| Crystal | Symmetry | Case | Functional | Remark | Result | measured |
|---|---|---|---|---|---|---|
| Ta3W3Ti2 | Immm | at 16 GPa | HSE06 | - | V/N 15.8 A^3/atom | - |
| Ta3NbW2Co2 | Pmm2, #25 | - | MACE-MPA-0 (machine-learned potential) | - | bulk modulus B 227 GPa | - |
| Y4AsP2Se | P2/m | - | MS-PBEl | - | density of states within about 0.2 eV of the Fermi energy 0.209 states/eV per atom | - |
| MgHf2Ni4Al | P-3m1, #164 | +0.5% equibiaxial strain in (10-10) | MACE-MPA-0 (machine-learned potential) | - | strain energy 0.612 meV atom⁻¹; mean biaxial stress (tension positive) 1.312 GPa | - |
| C8H6N2S6 | P21/c, #14 | under 1 GPa | r2SCAN+D3(BJ)-ATM | - | calculated band gap 0.55 eV | - |
| lithium permanganate | Cmcm, #63 | - | r2SCANh | - | strong-absorption edge at α = 10 × 10⁴ cm⁻¹ 2.806 eV; R at 589 nm 20.23 %; refractive index at 589 nm 2.635; extinction coefficient k at 589 nm 0.000; refractive index at 193 nm 1.913; extinction coefficient k at 193 nm 1.185 | - |
| VHg | Pm-3m, #221 | - | r2SCAN | not the ground state; doubtful | V/N 18.3 A^3/atom | - |
| FeCo2Ni | I-4m2, #119 | +0.8% equibiaxial strain in (001) | r2SCAN | - | density of states within about 0.2 eV of the Fermi energy 0.698 states/eV per atom; mean Fermi velocity ⟨v_F⟩ 3.975 10⁵ m/s; spin polarisation of the electronic states near the Fermi level -62.37 %; maximum atom-resolved spin moment 2.958 μ_B; atomic orbital magnetic moment (most magnetic element) 0.053 μ_B; strain energy 0.473 meV atom⁻¹ | - |
| orthorhombic nickel monosilicide | Pnma, #62 | - | PBEsol | - | V/N 11.8 A^3/atom | volume = 12.15 Å³/atom (diffraction) |
| Fr3RbCu4 | Pmmm, #47 | - | PBEsol | - | G_H 6.92 GPa; Hill-averaged Young's modulus 17.14 GPa; Poisson's ratio (Hill) 0.239; v_L (polycrystal) 1.859 km s⁻¹; v_t (polycrystal) 1.088 km s⁻¹; Debye temperature Θ_D from the average sound velocity 109.0 K | - |
| Zn7HgSe7Te | P3m1, #156 | -2% [0001] uniaxial strain | PBEsol | - | hole conductivity effective mass (directional harmonic mean) 0.256 m_0; strain energy 2.995 meV atom⁻¹; uniaxial stress (+ tensile, − compressive) -1.926 GPa | - |
| stannic sulfide | - | 2D form, in-plane ε_xx = ε_yy = +1% | r2SCAN | - | strain energy 2.220 meV atom⁻¹; avg. in-plane σ_2D (tension > 0) 0.948 N/m | - |